Simulation summary

* Pd2B (Pnnm), -2.4% uniaxial strain along [010]: GGA-PBEsol cell volume per atom 12.4 Å^3/atom [experimental value: unstrained Pd2B (Pnnm): volume = 12.47 Å³/atom (diffraction)]
* BeMnSe2 (#122): HLE17 computed direct gap E_g,dir 2.906 eV
* TiCo6Ge6 (#191): GGA-PBEsol electronic DOS in a window of about ±0.4 eV centered on the Fermi energy 0.785 states/eV per atom, Voigt–Reuss–Hill shear modulus 112.2 GPa, modulus of elasticity (Hill average) 282.2 GPa, elastic stiffness coefficient c11 327.0 GPa, elastic stiffness coefficient c12 98.68 GPa, elastic stiffness coefficient c13 121.2 GPa
* C5H5ClIN (#11): r²SCAN-L computed energy band gap 2.10 eV
* AuF3 (C2/m): PET-OMat-S+D3(BJ) (machine-learned potential) cell volume per atom 16.4 Å^3/atom
* In2GaBSb4 (#121): HSE06 hybrid DFT (remark: doubtful: the gap is so narrow that the bands may be inverted) hole effective mass (harmonic mean over directions) 0.062 m0
* PdF2-type NiF2, up-up-down-down spin configuration: PBEsol+SOC net spin moment 0.00 μB per atom
* TaNbSn4 (#97): HSE06 hybrid DFT cell volume per atom 22.1 Å^3/atom
* MnFe2Sn3 (#65): PET-OMat-S (machine-learned potential) ΔE_f -0.03 eV atom⁻¹
* Li2MgGeS4 (I-4): RPA@r²SCAN ΔE_f -1.31 eV atom⁻¹
* Ba2CoPtN (P4/mmm), at 4 GPa: GGA-PBEsol unit-cell edge length a 5.485 angstrom, c 3.449 angstrom, density ρ 8.684 g cm⁻³, average nearest-neighbor distance 2.435 angstrom, shortest Co–neighbor distance in the first coordination shell 1.724 angstrom, d_max from Co to its first coordination shell 1.724 angstrom
* chalcopyrite MgSiN2, biaxially strained by -2.4% in the (001) plane: GGA-PBEsol strain perpendicular to the (001) plane 3.687 %